Q: What does DFT (PBEsol) give for SrPbF6 [P312]?
A: The volume per atom is 18.4 Å3/atom.
In the lab, SrPbF6 (P42/mmc) shows a volume of 15.20 Å³/atom (diffraction).

Q: What does MACE-MPA-0 (machine-learned potential) give for Na3Ta2BiO9 [P-3m1]?
A: The volume per atom is 13.3 Å3/atom.

Q: What does optPBE-vdW give for Ba2Ga3Si [P6/mmm]?
A: The volume per atom is 28.4 Å3/atom.

Task: estimate the MEAM (force field) result for NiFe [Cmmm].
Answer: volume per atom 11.5 Å3/atom
When NiFe (P4/mmm) is measured, the volume is 11.49 Å³/atom (diffraction).

Q: What does vdW-DF3-opt1 give for Zr3Sn [P6_3/mmc]?
A: The volume per atom is 21.6 Å3/atom.
In the lab, Zr3Sn (Pm-3n) shows a volume of 22.31 Å³/atom (diffraction).

Task: estimate the HISS result for CoCuSn2 [P-3m1].
Answer: volume per atom 17.3 Å3/atom

Task: estimate the DFT (PBEsol) result for RbBrF2 [R-3m] (ε_biax = -2.25% in the (0001) plane).
Answer: volume per atom 26.4 Å3/atom

Task: estimate the r2SCAN meta-GGA result for Li4BaSb2 [R-3m].
Answer: volume per atom 24.8 Å3/atom

Task: estimate the optPBE-vdW result for ordered Cd0.2Hg0.8Se [I-4m2].
Answer: volume per atom 31.1 Å3/atom

Q: What does mBEEF give for RuAg [Pm-3m]?
A: The volume per atom is 15.1 Å3/atom.

Task: estimate the HSE06 hybrid DFT result for In3AlAsSb3 [Amm2].
Answer: volume per atom 31.9 Å3/atom

Q: What does PET-MAD-S 1.6 (machine-learned potential) give for GaB2NSb2 [P3m1]?
A: The volume per atom is 16.2 Å3/atom.

Task: estimate the SevenNet-0 (machine-learned potential) result for ZnNiO2 [Pmmm].
Answer: volume per atom 9.8 Å3/atom

Q: What does DFT (PBEsol) give for Sr3ZnO [Pm-3m]?
A: The volume per atom is 26.5 Å3/atom.

Task: estimate the GFN1-xTB (tight binding) result for laitakarite (Bi4Se3) (-4.5% strain applied along the [1-100] axis).
Answer: volume per atom 27.2 Å3/atom
When unstrained Bi4Se3 (R-3m) is measured, the volume is 30.08 Å³/atom (diffraction).

Q: What does HSE06 hybrid DFT give for W3NbC4 [Cmm2]?
A: The volume per atom is 10.5 Å3/atom.